{"compound": "YCo4Sn2Ge4", "space_group": "I-42m", "system": "(001) facet, 12.5 Å film", "method": "BEEF-vdW", "vacuum work function [eV]": 4.92}
{"compound": "HfTiN2", "space_group": "R-3m", "system": "(11-20) surface, 4.6 Å film", "method": "PET-OMAD-S (machine-learned potential)", "E_surf [J/m2]": 2.99}
{"compound": "YNiAl4Ge2", "space_group": "R-3m", "system": "(11-20) facet, 10.2 Å film", "method": "r2SCAN meta-GGA", "mean nearest-neighbor separation [Å]": 2.484, "slab thickness d between the centres of the outermost atoms [Å]": 8.559, "smallest interatomic separation [Å]": 2.335}
{"compound": "YScTaNbO8", "space_group": "P2", "method": "GGA-PBEsol", "hole effective mass (harmonic mean over directions) [m₀]": 1.927, "Γ-point frequency of the computational cell's topmost phonon branch [cm⁻¹]": 806.6, "mixing energy relative to Sc2TaNbO8 and Y2TaNbO8 in the P2 structure [meV/atom]": 22.61}
{"compound": "thallium(I) nitrite (TlNO2)", "space_group": "P3121", "method": "GGA-PBEsol", "atomic volume [Å³/atom]": 16.0}
{"compound": "Cs3Bi2Cl9", "space_group": "P321", "system": "(0001) surface, 9.4 Å film", "method": "N12-SX", "computed electronic band gap [eV]": 4.17, "observed": "Cs3Bi2Cl9 (Pnma): optical gap = 3.28 eV (the energy of the exciton peak, at room temperature, by spectroscopic ellipsometry, on a single crystal)"}
{"compound": "SiO2", "space_group": "P1", "system": "Pd substituting for Si (site 2 of 4), 1 in 8", "method": "r2SCAN meta-GGA", "substitution energy [eV]": 10.72}
{"compound": "Li2SrPH", "space_group": "Cmcm", "method": "GGA-PBEsol", "polycrystalline transverse sound velocity [km s⁻¹]": 3.484, "Debye temperature from elastic constants [K]": 456.1}
{"compound": "yttrium(III) oxide (Y2O3)", "space_group": "C2/m", "method": "r2SCAN meta-GGA", "atomic volume [Å³/atom]": 13.5, "observed": "Y2O3 (Ia-3): volume = 14.87 Å³/atom (diffraction)"}
{"compound": "Ca2HfPbO6", "space_group": "P21/c", "system": "(010) facet, 5.8 Å film", "method": "r²SCAN+rVV10", "electron affinity (EA) [eV]": 3.57}
{"compound": "SrPtAs", "system": "(11-20)-cut slab, about 11 Å thick (on the ordered crystal's own axes), with Ba for the outermost Sr", "method": "MS1", "density of states N(E) averaged over approximately EF ± 0.2 eV [states/eV per atom]": 0.431}
{"compound": "Bi3AsS3", "space_group": "P21/m", "system": "(010) facet, 10.3 Å film", "method": "HSE06 hybrid DFT", "E_vac − E_VBM [eV]": 4.88}